According to HISS, Rb2AgAlBr6 (Fm-3m) (on the lattice of Rb2AgAlCl6) has a computed smallest valence-to-conduction band gap at the same k-point of 2.978 eV.
As measured, unstrained CuSeO3 (monoclinic, P21/c) has an ordered moment of 0.46 μB (for Cu, 1.5 K, neutron diffraction). At the GGA-PBEsol level, CuSeO3 (P2_1/m, No. 11) (fixed AgSeO3 cell) shows a D(E) averaged from about 0.4 eV below to about 0.4 eV above E_F of 0.450 states/eV per atom, a spin polarization around the Fermi energy of -26.68 % and a largest atomic spin magnetic moment of 0.379 μB.
According to HSE06 hybrid DFT, Bi2Te2O7 (C2/m) (-1% uniaxial strain along [100]) has a computed smallest valence-to-conduction band gap at the same k-point of 4.127 eV.
According to rev-vdW-DF2, VTa2NbC2 (Pm, No. 6) has a D(E) averaged from about 0.2 eV below to about 0.2 eV above E_F of 0.370 states/eV per atom.